Calculated properties

- MgZn2Te2Se [P3m1]: DFT-HSE06 calculated band gap 2.35 eV
- O$_{12}$Pb$_{3}$SrTlV$_{3}$(-111) slab [No. 2]: DFT-r2SCAN surface energy 0.35 J/m2
- Mg2Pt3O6(OH)4 [R-3]: DFT-r2SCAN calculated band gap 2.08 eV
- Al$_{3}$O$_{6}$V [No. 1]: r²SCAN+U density 4.25 g/cm³, energy above competing phases 22 meV/atom
- CaO$_{4}$Rb$_{2}$Zr [No. 57]: r²SCAN+rVV10 volume 15.9 Å³/atom
- SrMnO3 [C2221]: r²SCAN+U largest atomic moment 2.51 μB, magnetisation 0.00 T, lead of parallel spins over the best other order -59 meV per magnetic atom; vs lab value: ordered moment = 2.27 μB (4-layer polytype, for Mn, neutron powder diffraction)
- Fr$_{2}$O [No. 225]: r²SCAN+rVV10 density 7.71 g/cm³, energy above competing phases 156 meV/atom
- FeVO4 [P-1], element: O: r²SCAN+U energy of a vacancy of O in a face 3.92 eV
- Lu$_{14}$O$_{47}$Si$_{14}$ [No. 8], compare: mixture: DFT (LDA) volume in LDA 12.35 Å³ per atom, formation energy in LDA -3.483 eV per atom
- As$_{7}$Cs$_{6}$RbS$_{15}$Si [No. 2]: an optimally tuned hybrid (PBE-based, with a spin-orbit correction) calculated excess of the least direct gap over the band gap, by the optimally tuned hybrid 0.09 eV
- AsCaCr$_{4}$LiMg$_{4}$O$_{24}$Si$_{5}$ [No. 120]: r²SCAN+U net moment 0.00 μB/atom
- Be2BPN4 [I-4]: r²SCAN, at 300 K with vibrations volume at 300 K with vibrations by r2SCAN 7.31 Å³ per atom